First-principles data

SbGaSe₂Te (space group C2/m), (100)-plane biaxial strain: +2% | LDA | near-Fermi-level density of states (DOS, window half-width ≈ 0.2 eV) 0.286 states/eV per atom
CaPbTi₂O₆ (space group P4mm) | MACE-MPA-0 (machine-learned potential) | cell volume per atom 13.7 Å3/atom
In4TeSeS2 (space group P3m1) | HSE06@PBE | theoretical VBM–CBM gap 0.72 eV
AgPb₄O₄Cl, two-dimensional (2D) nanosheet, under an in-plane biaxial strain of +0.5% | PBE | E_strained − E_unstrained 0.134 meV per atom | avg. in-plane σ_2D (tension > 0) 0.192 N/m
rock-salt hafnium nitride (space group Fm3̄m) | PBE | bulk elastic modulus 270 GPa [experimental value: bulk modulus = 306 GPa (rock salt, from single-crystal elastic constants)]
GaIn2As3 (space group Cmcm), at 4 GPa | PBEsol | unit cell dimension a 4.035 Å | unit-cell parameter b 25.43 Å | cell length c 5.491 Å | mass per unit volume 6.178 g/cm^3 | mean distance to the closest neighbouring atom 2.550 Å | min. In–1NN distance 2.650 Å
Cs₂Tl₂I₃Cl₃ (space group R3m), (0001)-plane biaxial strain: -1% | HSE06@PBE | theoretical direct gap E_g,dir 1.569 eV
platinum silicide (space group Pm3̄m) | SevenNet-0 (machine-learned potential) | enthalpy of formation -0.29 eV per atom [experimental value: PtSi (Pnma): formation enthalpy = -120 kJ/mol (298.15 K)]
thallium tetrafluoroaluminate (space group P4/mmm) | PBEsol | cell volume per atom 14.0 Å3/atom [experimental value: volume = 14.23 Å³/atom (diffraction)]
hafnium tetrachloride (space group P2/c), uniaxial strain ∥ [100]: +1% | GLLB-SC | theoretical VBM–CBM gap 6.36 eV
GaAlP₂ (space group R3m), (112̄0)-plane biaxial strain: -2.25% | LDA | cell volume per atom 19.3 Å3/atom
Ga2O3 (space group R3m) | GLLB-SC | theoretical VBM–CBM gap 3.57 eV [experimental value: Ga2O3 (C2/m): band gap = 4.85 eV (300 K)]
Sn₄S₇Se (space group R3m) | PET-OMat-S (machine-learned potential) | enthalpy of formation -0.38 eV per atom
Al₃GaP₄ (space group P4̄3m), uniaxial strain ∥ [001]: +0.75% | HSE06@PBE | theoretical VBM–CBM gap 2.28 eV
Cs₃ZnBr₅ (space group I4/mcm), (001)-plane biaxial strain: -3% | HSE06@PBE | theoretical direct gap E_g,dir 4.947 eV
Al₄P₃As (space group R3m), uniaxial strain ∥ [11̄00]: -2% | SevenNet-l3i5 (machine-learned potential) | cell volume per atom 21.2 Å3/atom
Cu₂PbGeS₄ (space group I4̄), (001)-plane biaxial strain: +2.4% | WC | reciprocal of the direction-averaged inverse hole effective mass 0.790 m₀
Al₅Co₃ (space group Im3̄m) | LDA (remark: doubtful: it includes the strain energy of another functional's geometry) | enthalpy of formation -0.40 eV per atom
MgCdZn₂O₄ (space group Pm) | LDA | reciprocal of the direction-averaged inverse hole effective mass 0.419 m₀
IrNi₃Si₈ (space group R3̄m), (0001)-plane biaxial strain: -1.2% | PBE | unit cell dimension a 3.862 Å | cell length c 38.52 Å | mass per unit volume 5.938 g/cm^3 | mean distance to the closest neighbouring atom 2.361 Å | min. Ir–1NN distance 2.421 Å | longest Ir bond length in the first coordination shell 2.484 Å
Lu₂ScAlO₆ (space group R3) | PBEsol | average electron effective mass 0.63 m₀
SiTe₃O (space group Cm) | rev-vdW-DF2 | near-Fermi-level density of states (DOS, window half-width ≈ 0.2 eV) 0.316 states/eV per atom
GeBi₂Te₄ (space group R3m) | rVV10 | cell volume per atom 34.1 Å3/atom [experimental value: GeBi2Te4 (R-3m): volume = 29.61 Å³/atom (diffraction)]
PbBi₂Te₄, two-dimensional (2D) nanosheet | HSE06 | CBM depth below vacuum 4.35 eV